LuBiO4 (space group P2/c) / G0W0 with spin-orbit coupling / computed bandgap 2.01 eV
Ag8Mg3Ga4NbF28 (space group P1) / HSE / computed bandgap 2.44 eV
Ba2VSe4 (space group Pnma) / r²SCAN / computed bandgap 0.00 eV
orthorhombic MgSiO3 perovskite / HSE / computed bandgap 7.95 eV; vs measured: MgSiO3 (enstatite, Pbca): band gap 8.8 eV (300 K, normal-incidence specular reflectance)
RuSi8As8S7 (space group P1) / HSE / computed bandgap 1.51 eV
perovskite KMgF3 (space group Pm-3m) / r²SCAN / computed bandgap 8.30 eV
Sr2Pb (space group Pnma) / r²SCAN+rVV10 / computed bandgap 0.38 eV
PtS (space group P4_2/mmc) / HSE / computed bandgap 1.66 eV; vs measured: band gap 1.4 eV (powder, diffuse reflectance)
Pb16PdZr12Ti3O48 (space group P1) / HSE / computed bandgap 2.88 eV
wurtzite-stannite Cu2MgSnS4 / DD-r²SCANH with spin-orbit coupling / computed bandgap 1.57 eV; vs measured: Cu2MgSnS4 (I-42m): band gap 1.6 eV
Ho5BTe4 (space group C2/m) / r²SCAN (remark: 4f levels left out) / computed bandgap 0.00 eV
Cs2AgNbSe4 (space group Fddd) / G0W0 with spin-orbit coupling / computed bandgap 3.26 eV